Simulation summary

Within DD-r2SCANH, Ba₂TaN₃ [C2/c] is found to have a computed widest gap near the Fermi level of 3.469 eV and a computed gap between filled and empty levels of 3.469 eV.

Within HSE06, neutral Sc on the Li site (Sc_Li) in LiSc₂NbN₄ [Fmm2] (32-atom simulation cell) is found to have a computed widest gap near the Fermi level of 0.550 eV and a computed gap between filled and empty levels of 0.000 eV.

MgZn2Se2Te [P3m1] was studied in HISS+SOC, where its computed widest gap near the Fermi level equals 1.390 eV and its computed gap between filled and empty levels equals 1.390 eV.

Neutral Mo on the Bi site (Mo_Bi) in MoBiF₆ [R3̄] (32-atom simulation cell) was studied in HSE06, where its computed widest gap near the Fermi level equals 3.303 eV, its computed gap between filled and empty levels equals 3.303 eV, its net spin moment of the cell equals 15 μB and its largest spin moment on one atom equals 2.075 μB.

Within AK13, a Se atom occupying an I lattice site (Se_I) in LiI [Fm3̄m] (substitution level 1/27) is found to have a computed widest gap near the Fermi level of 6.371 eV and a computed gap between filled and empty levels of 0.000 eV. Experiment gives undoped LiI (rock salt, Fm-3m) a band gap of 6.1 eV (mostly low-temperature values).

AgC₂N₂H₄S [P1̄] was studied in optB88-vdW, where its computed widest gap near the Fermi level equals 2.852 eV and its computed gap between filled and empty levels equals 2.852 eV.

Zr substituting for W in wolframite-type MgWO4 [P2/c] (1 in 4) was studied in HSE06, where its computed widest gap near the Fermi level equals 2.574 eV, its computed gap between filled and empty levels equals 2.012 eV, its net spin moment of the cell equals 2 μB and its largest spin moment on one atom equals 0.704 μB. Measurements on undoped MgWO4 (P2/c) find a band gap of 4.95 eV (77 K, excitation threshold of thermally stimulated luminescence).

Sn substituting for Al in Cs2LiAlCl6 [P-3m1] (25% Sn) was studied in BLYP, where its computed widest gap near the Fermi level equals 3.164 eV and its computed gap between filled and empty levels equals 0.225 eV.

Within RS-DDH, fergusonite YNbO₄ is found to have a computed widest gap near the Fermi level of 5.776 eV and a computed gap between filled and empty levels of 5.776 eV. When YNbO4 (C2/c) is measured, the band gap is 4.55 eV (monoclinic fergusonite, powder, UV-vis diffuse reflectance).

A Sb atom occupying a Te lattice site (Sb_Te) in CsRbHgTe [F4̄3m] (substitution level 1/8) was studied in AM05, where its computed widest gap near the Fermi level equals 1.376 eV and its computed gap between filled and empty levels equals 0.000 eV.

Within HSE06+D3(BJ), a neutral vacancy on the F sublattice (V_F) in ZrP₂O₆F₂ [P3̄] (33-atom simulation cell) is found to have a computed widest gap near the Fermi level of 3.288 eV, a computed gap between filled and empty levels of 3.288 eV and a largest spin moment on one atom of 0.290 μB.

A Bi atom occupying a Te lattice site (Bi_Te) in CdHg₂SeTe₂ [I4̄m2] (substitution level 1/10) was studied in HISS (remark: doubtful: the cell isn't fully relaxed), where its computed widest gap near the Fermi level equals 0.377 eV, its computed gap between filled and empty levels equals 0.377 eV, its net spin moment of the cell equals 1 μB and its largest spin moment on one atom equals 0.250 μB.

A neutral Se interstitial in Pb3Cd3S5Se [P1] (24-atom cell) was studied in LDA, where its computed widest gap near the Fermi level equals 0.762 eV and its computed gap between filled and empty levels equals 0.762 eV.

A B atom occupying a Si lattice site (B_Si) (site 4 of 4) in TiSi₄C₅ [Cm] (substitution level 1/12) was studied in PBEsol, where its computed widest gap near the Fermi level equals 1.270 eV and its computed gap between filled and empty levels equals 0.000 eV.

Se substituting for Ge in rutile GeO2 [P42/mnm] (6.25% Se) was studied in HSE06, where its computed widest gap near the Fermi level equals 2.949 eV and its computed gap between filled and empty levels equals 2.949 eV. When undoped GeO2 (rutile, P42/mnm) is measured, the band gap is 4.6 eV.

Within HISS, Sb substituting for Zn (site 1 of 3) in CdHgZn6Se8 [P-42m] (16.7% Sb) is found to have a computed widest gap near the Fermi level of 1.311 eV, a computed gap between filled and empty levels of 0.000 eV, a net spin moment of the cell of 1 μB and a largest spin moment on one atom of 0.364 μB.

Cs₂AsTe₃ [P2₁/c] was studied in HSE06, where its computed widest gap near the Fermi level equals 1.465 eV and its computed gap between filled and empty levels equals 1.465 eV.

Within PBEsol, ScSbTe₃ [Pnma] is found to have a computed widest gap near the Fermi level of 0.621 eV and a computed gap between filled and empty levels of 0.621 eV.

A neutral Ge interstitial in Ge3Si2 [C2/c] (50-atom cell) was studied in PBEsol, where its computed widest gap near the Fermi level equals 0.297 eV and its computed gap between filled and empty levels equals 0.055 eV. Experimentally, Si0.4Ge0.6 (alloy, amorphous) has an optical gap of 1.41 eV (film, hydrogenated alloy).

Within r2SCAN, a Sc atom occupying a Cd lattice site (Sc_Cd) in zinc-blende CdSe (substitution level 1/16) is found to have a computed widest gap near the Fermi level of 1.224 eV and a computed gap between filled and empty levels of 0.000 eV. Experimentally, undoped CdSe (zincblende, F-43m) has a band gap of 1.7 eV (300 K).

Within r2SCAN0, a Pb atom occupying an In lattice site (Pb_In) in Fr₂AgInCl₆ [Fm3̄m] (substitution level 1/4) is found to have a computed widest gap near the Fermi level of 2.688 eV, a net spin moment of the cell of 1 μB and a largest spin moment on one atom of 0.123 μB.

Within r2SCAN, Al₇As₅Sb₂ [R3m] is found to have a computed widest gap near the Fermi level of 0.790 eV and a computed gap between filled and empty levels of 0.790 eV.

A Mg atom occupying an In lattice site (Mg_In) in InGaZnO₄ [R3m] (substitution level 1/4) was studied in HSE06, where its computed widest gap near the Fermi level equals 2.970 eV, its computed gap between filled and empty levels equals 0.000 eV, its net spin moment of the cell equals 1 μB and its largest spin moment on one atom equals 0.101 μB. Experiment gives undoped InGaZnO4 (R-3m) a band gap of 3.27 eV (powder, optical gap).

Within r2SCAN, neutral Br on the P site (Br_P) in Ca₄PAsBr₂ [P2/m] (32-atom simulation cell) is found to have a computed widest gap near the Fermi level of 1.727 eV and a computed gap between filled and empty levels of 0.000 eV.

Within HSE06, a H atom occupying an O lattice site (H_O) (site 2 of 4) in Ba₂Sc₂O₅ [C2/c] (substitution level 1/20) (remark: doubtful: two programs disagree under PBEsol) is found to have a computed widest gap near the Fermi level of 2.660 eV, a computed gap between filled and empty levels of 1.048 eV and a net spin moment of the cell of 1 μB.

Within HISS+SOC, neutral In on the Ga site (In_Ga) (site 2 of 3) in In₄Ga₃AlSb₈ [Cm] (32-atom simulation cell) is found to have a computed widest gap near the Fermi level of 0.310 eV and a computed gap between filled and empty levels of 0.310 eV.

A Cd atom occupying a Zn lattice site (Cd_Zn) in chalcopyrite ZnSnAs₂ (substitution level 1/8) was studied in r2SCAN+D3(BJ), where its computed widest gap near the Fermi level equals 0.335 eV and its computed gap between filled and empty levels equals 0.335 eV. Measurements on undoped ZnSnAs2 (I-42d) find a band gap of 0.7 eV (polycrystal, thermal gap from Arrhenius slope of high-temperature conductivity).

In₄PAsSb₂ [P4̄m2] was studied in HSE06, where its computed widest gap near the Fermi level equals 0.211 eV and its computed gap between filled and empty levels equals 0.211 eV.

The neutral Li interstitial (Liᵢ) in hexagonal LaH₃O₃ (28-atom simulation cell) was studied in WC, where its computed widest gap near the Fermi level equals 2.866 eV and its computed gap between filled and empty levels equals 0.141 eV.

Within r2SCAN, neutral Fe on the Cr site (Fe_Cr) in KFeCr₂O₈ [C2/m] (36-atom simulation cell) (remark: not the ground state) is found to have a computed widest gap near the Fermi level of 0.854 eV and a computed gap between filled and empty levels of 0.854 eV.

Within r2SCAN, a Cl atom occupying an I lattice site (Cl_I) (4-fold site) in monoclinic EuI₂ (substitution level 1/16) is found to have a computed widest gap near the Fermi level of 1.519 eV and a computed gap between filled and empty levels of 1.519 eV.

A neutral vacancy on the O sublattice (V_O) (site 4 of 4) in MgCrP₂O₇ [C2] (33-atom simulation cell) was studied in PBEsol (remark: doubtful), where its computed widest gap near the Fermi level equals 0.751 eV.